At the PBE+U level, Ni₂VCr₃O₈ (Cm) shows a largest local magnetic moment (spin contribution) of 2.920 μ_B. At the PBE+U level, K₂AgFeF₆ (Fm3̄m) (-2% uniaxial deformation along [111]) (remark: not the ground state) shows a largest local magnetic moment (spin contribution) of 4.340 μ_B. According to PBE+U, CaCr2F8 (I422) has a largest local magnetic moment (spin contribution) of 2.960 μ_B. At the r2SCAN level, manganese chromite (MnCr₂O₄) (F4̄3m) shows a largest local magnetic moment (spin contribution) of 3.935 μ_B. According to r2SCAN, Ag₂MnI₆O₁₈ (P3) has a largest local magnetic moment (spin contribution) of 2.880 μ_B. At the LDA level, CuZn₆O₇ (Imm2) shows a largest local magnetic moment (spin contribution) of 0.001 μ_B. According to r2SCAN, rock-salt cerium monosulfide (at the lattice parameters of LaS) has a largest local magnetic moment (spin contribution) of 1.065 μ_B, a Poisson's ratio (Voigt–Reuss–Hill average) of 0.243, a longitudinal wave speed cL in a polycrystal of 4.565 km/s, a polycrystalline shear wave velocity of 2.659 km/s and a Debye temperature derived from elastic moduli of 298.3 K. In the lab, unstrained CeS (cubic, Fm-3m) shows an ordered moment of 0.57 μB (for Ce, 4.2 K). At the LDA level, manganese tetraboride (MnB₄) (Immm) (spins antiparallel between neighbouring (001) planes) shows a largest local magnetic moment (spin contribution) of 0.527 μ_B and a total energy relative to the ferromagnetically initialized calculation of -1.87 meV per Mn atom. At the PBE+U level, Ba₃BVO₇ (P6₃mc) shows a largest local magnetic moment (spin contribution) of 0.000 μ_B. At the PBEsol level, Sr2NiTeO6 (I4/m) shows a largest local magnetic moment (spin contribution) of 1.538 μ_B. According to PBEsol, colquiriite-type LiCaCrF₆ (spins antiparallel between neighbouring (0001) planes) has a largest local magnetic moment (spin contribution) of 2.796 μ_B and a total energy with respect to the ferromagnetically initialized calculation of 0.08 meV per Cr atom. At the PBE level, Mn₂₁In₂B₆ (Fm3̄m) shows a largest local magnetic moment (spin contribution) of 2.200 μ_B. According to PBE+U, Ba₂LuMn₃O₇ (Pmmm) has a largest local magnetic moment (spin contribution) of 4.320 μ_B. According to PBE, CrVO4-type PVO₄ (under uniaxial strain of -3.6% in the [100] direction, other dimensions fixed) (remark: not the ground state) has a largest local magnetic moment (spin contribution) of 1.498 μ_B, a strain energy of 13.39 meV/atom and a uniaxial stress (+ tensile, − compressive) of -11.03 GPa. In experiments on unstrained PVO4 (Cmcm), the ordered moment is 0.8 μB (for V, 2 K, neutron powder diffraction). At the r2SCAN level, MnZn₂VF₁₀ (P2₁/c) shows a largest local magnetic moment (spin contribution) of 3.810 μ_B. At the r2SCAN level, Li₃BiCo₂O₆ (C2/m) shows a largest local magnetic moment (spin contribution) of 2.680 μ_B.